DFT results

PET-OMAD-S (machine-learned potential) gives NbO6Sr2Ti (P4/mmm) (ε_[001] = +1%, uniaxial) a volume per atom of 12.5 Å³/atom.
r2SCAN meta-GGA gives NaO5PV (C2/c) (nonmagnetic calculation) a volume per atom of 10.8 Å³/atom. Experimentally, NaO5PV (P21/c) has a volume of 11.10 Å³/atom (293 K, diffraction).
MACE-MPA-0 (machine-learned potential) gives Fe2MnNi6Pd3 (Pm) a volume per atom of 12.6 Å³/atom.
SevenNet-0 (machine-learned potential) gives Au2InPd3Sn2 (Pmm2) a volume per atom of 19.2 Å³/atom.